Calculated properties

Calculations on Ta<sub>2</sub>Ni (I4/mmm) with revTPSS yield an average DOS within approximately ±0.2 eV of the Fermi level of 0.970 states/eV per atom and an avg. Fermi velocity v<sub>F</sub> of 3.802 10⁵ m/s. With LDA, we obtain for Ge<sub>3</sub>Si<sub>2</sub>C (I-4m2) (-0.5% (001) biaxial strain) an average DOS within approximately ±0.2 eV of the Fermi level of 0.040 states/eV per atom. With r2SCAN+rVV10, we obtain for Zr<sub>3</sub>PdPtNiAl<sub>3</sub> (P-6) an average DOS within approximately ±0.2 eV of the Fermi level of 0.335 states/eV per atom. Calculations on TaSnSe2 (P-6m2) (-2.25% uniaxial strain along [1-100]) with HSE06 yield an average DOS within approximately ±0.2 eV of the Fermi level of 0.301 states/eV per atom, an avg. Fermi velocity v<sub>F</sub> of 5.734 10⁵ m/s, an E<sub>strain</sub> of 5.466 meV atom⁻¹ and a σ<sub>uniaxial</sub> (tensile > 0) of -3.356 GPa. With r²SCAN, we obtain for SrMgAgSn<sub>2</sub> (I-4m2) an average DOS within approximately ±0.2 eV of the Fermi level of 0.214 states/eV per atom. With PBEsol, we obtain for MoRh<sub>6</sub>Sn (P4/mmm) an average DOS within approximately ±0.2 eV of the Fermi level of 0.662 states/eV per atom, a G<sub>VRH</sub> of 141.3 GPa, a Young's modulus E in the Hill approximation of 359.7 GPa, an elastic stiffness c11 of 459.3 GPa, an elastic stiffness c12 of 126.6 GPa and an elastic stiffness c13 of 194.0 GPa. With PBEsol, we obtain for CoNiHg<sub>2</sub> (P4/mmm) (remark: not the ground state; doubtful: it relaxed to a cell whose proportions differ from the given one's by over 8%) an average DOS within approximately ±0.2 eV of the Fermi level of 1.301 states/eV per atom, an avg. Fermi velocity v<sub>F</sub> of 2.377 10⁵ m/s, a near-E<sub>F</sub> spin polarization of -54.82 %, a G<sub>VRH</sub> of 36.11 GPa, a Young's modulus E in the Hill approximation of 99.92 GPa and an elastic stiffness c11 of 157.2 GPa. With r²SCAN, we obtain for W3Mn (Fm-3m) an average DOS within approximately ±0.2 eV of the Fermi level of 0.656 states/eV per atom, a near-E<sub>F</sub> spin polarization of 46.70 % and a largest on-site spin moment of 2.772 μ_B. With HISS, we obtain for NiGe (I4<sub>1</sub>/amd) an average DOS within approximately ±0.2 eV of the Fermi level of 0.416 states/eV per atom and an avg. Fermi velocity v<sub>F</sub> of 6.509 10⁵ m/s. Calculations on Ti<sub>2</sub>Si (P4/nmm) with PBEsol yield an average DOS within approximately ±0.2 eV of the Fermi level of 0.873 states/eV per atom, an intraband plasma frequency ω<sub>p</sub> (isotropic average) of 3.564 eV, a bare in-plane plasma frequency ω<sub>p</sub>,ab of 3.840 eV, an ω<sub>p</sub> ∥ c of 2.935 eV, a (ρλ)_avg over directions of 12.74 10⁻¹⁶ Ω m² and a ρλ figure of merit for basal-plane transport of 11.38 10⁻¹⁶ Ω m². Calculations on NbCoMo<sub>4</sub> (Cmm2) (constrained to the NbWMo<sub>4</sub> lattice) with TPSS yield an average DOS within approximately ±0.2 eV of the Fermi level of 0.908 states/eV per atom, a near-E<sub>F</sub> spin polarization of -17.86 % and a largest on-site spin moment of 1.433 μ_B. Calculations on BaLaTi<sub>2</sub>O<sub>5</sub> (P4/mmm) with WC yield an average DOS within approximately ±0.2 eV of the Fermi level of 0.379 states/eV per atom. With OFR2, we obtain for PbGe<sub>5</sub> (Imm2) an average DOS within approximately ±0.2 eV of the Fermi level of 0.067 states/eV per atom. Calculations on 211 MAX phase Ta<sub>2</sub>AlC (-1% (11-20) biaxial strain) with LDA yield an average DOS within approximately ±0.2 eV of the Fermi level of 0.340 states/eV per atom. With HSE06, we obtain for Ti<sub>2</sub>V<sub>2</sub>C<sub>3</sub> (I4/mmm) an average DOS within approximately ±0.2 eV of the Fermi level of 0.458 states/eV per atom. With HSE06, we obtain for Mn2YSi2 (I4/mmm, #139) (on the lattice of ScMn2Si2) an average DOS within approximately ±0.2 eV of the Fermi level of 0.226 states/eV per atom, a near-E<sub>F</sub> spin polarization of -24.61 % and a largest on-site spin moment of 3.964 μ_B. In the lab, unstrained Mn2YSi2 (I4/mmm) shows an ordered moment of 2.4 μB (for Mn). With PBEsol, we obtain for La4Lu (R-3m) (at 2 GPa) an average DOS within approximately ±0.2 eV of the Fermi level of 1.659 states/eV per atom. Calculations on Nb<sub>2</sub>ZnCl<sub>6</sub> (C2/m) (constrained to the Nb<sub>2</sub>CdCl<sub>6</sub> lattice) with LDA yield an average DOS within approximately ±0.2 eV of the Fermi level of 0.266 states/eV per atom. Calculations on WRh<sub>2</sub>Cu (I4/mmm) with BLYP yield an average DOS within approximately ±0.2 eV of the Fermi level of 0.514 states/eV per atom and an avg. Fermi velocity v<sub>F</sub> of 5.061 10⁵ m/s. Calculations on hexagonal Sc<sub>3</sub>In (P6<sub>3</sub>/mmc) with r²SCAN yield an average DOS within approximately ±0.2 eV of the Fermi level of 1.766 states/eV per atom. Calculations on NbTaMo<sub>4</sub> (Cmm2) with vdW-DF-cx yield an average DOS within approximately ±0.2 eV of the Fermi level of 0.548 states/eV per atom. With LAK, we obtain for TaNb3AsBi3 (Pmm2) an average DOS within approximately ±0.2 eV of the Fermi level of 0.251 states/eV per atom. Calculations on TiNb<sub>5</sub> (C2/m) with r2SCAN-L yield an average DOS within approximately ±0.2 eV of the Fermi level of 1.580 states/eV per atom. With rSCAN, we obtain for Nb<sub>6</sub>RhAu (Pm-3) an average DOS within approximately ±0.2 eV of the Fermi level of 0.932 states/eV per atom. Calculations on Mg<sub>2</sub>ScPd (F-43m) with WC yield an average DOS within approximately ±0.2 eV of the Fermi level of 0.866 states/eV per atom and an avg. Fermi velocity v<sub>F</sub> of 3.581 10⁵ m/s. With optB86b-vdW, we obtain for TaMnIrNi (Pmmm) (constrained to the VMnIrNi lattice) an average DOS within approximately ±0.2 eV of the Fermi level of 0.870 states/eV per atom, an avg. Fermi velocity v<sub>F</sub> of 3.134 10⁵ m/s, a near-E<sub>F</sub> spin polarization of 6.42 % and a largest on-site spin moment of 1.819 μ_B. Calculations on Cr<sub>3</sub>VCN (Imm2) with HSE06 yield an average DOS within approximately ±0.2 eV of the Fermi level of 0.397 states/eV per atom. With LDA, we obtain for VH (Cccm) (constrained to the TaH lattice) an average DOS within approximately ±0.2 eV of the Fermi level of 0.504 states/eV per atom and an avg. Fermi velocity v<sub>F</sub> of 3.136 10⁵ m/s. Calculations on TiPdAl (P6<sub>3</sub>/mmc) (-1% (0001) biaxial strain) with PBEsol yield an average DOS within approximately ±0.2 eV of the Fermi level of 0.743 states/eV per atom, an E<sub>strain</sub> of 2.952 meV atom⁻¹ and an average in-plane stress (σ<sub>xx</sub> + σ<sub>yy</sub>)/2 (tensile > 0) of -2.984 GPa. With mBEEF, we obtain for Hf<sub>4</sub>CN (Cmmm) an average DOS within approximately ±0.2 eV of the Fermi level of 0.456 states/eV per atom. With r2SCAN+D3(BJ)-ATM+SOC, we obtain for ScAg<sub>2</sub>Zn (Fm-3m) an average DOS within approximately ±0.2 eV of the Fermi level of 0.564 states/eV per atom and an avg. Fermi velocity v<sub>F</sub> of 5.435 10⁵ m/s. With PBEsol, we obtain for α-Ti an average DOS within approximately ±0.2 eV of the Fermi level of 1.128 states/eV per atom, an avg. Fermi velocity v<sub>F</sub> of 2.705 10⁵ m/s, an intraband plasma frequency ω<sub>p</sub> (isotropic average) of 3.945 eV, a bare in-plane plasma frequency ω<sub>p</sub>,ab of 3.915 eV, an ω<sub>p</sub> ∥ c of 4.005 eV and a (ρλ)_avg over directions of 11.33 10⁻¹⁶ Ω m². Experiment gives Ti (P63/mmc) a plasma energy of 2.52 eV (Drude fit by eye to infrared optical constants).